Simulation summary

Crystal & Space group & Method & Compression modulus [GPa] & experiment \\
\hline
Li3Sb & Fm-3m & rVV10 & 32 & - \\
rhombohedral PtCo3Si4 & R3 & MACE-MPA-0 (machine-learned potential) & 229 & - \\
CuPt-ordered In0.5Ga0.5Sb & - & MACE-MPA-0 (machine-learned potential) & 45 & - \\
cubic ordered Ge0.5Si0.5O2 & F-43m & PET-OMat-S (machine-learned potential) & 127 & - \\
rocksalt zirconium nitride & Fm-3m & DFT-PBE & 254 & bulk modulus = 248 GPa \\
lonsdaleite germanium & - & PET-MAD-S 1.6 (machine-learned potential) & 60 & Ge (diamond, Fd-3m): bulk modulus = 75 GPa (300 K) \\
monoclinic CuCo2 & C2/m & EAM (force field) & 156 & - \\
rocksalt germanium selenide & Fm-3m & DFT-PBE & 57 & GeSe (Pnma): bulk modulus = 37.9 GPa \\
monoclinic In2Hf2O7 & C2/m & DFT-PBE & 109 & - \\
cubic KScTi2O6 & Fm-3m & DFT-PBE & 178 & - \\
monoclinic TaSbO5 & P2/m & DFT-PBEsol & 148 & - \\
rhombohedral Si7Ge3Sn4 & R3m & PET-OMAD-S (machine-learned potential) & 63 & - \\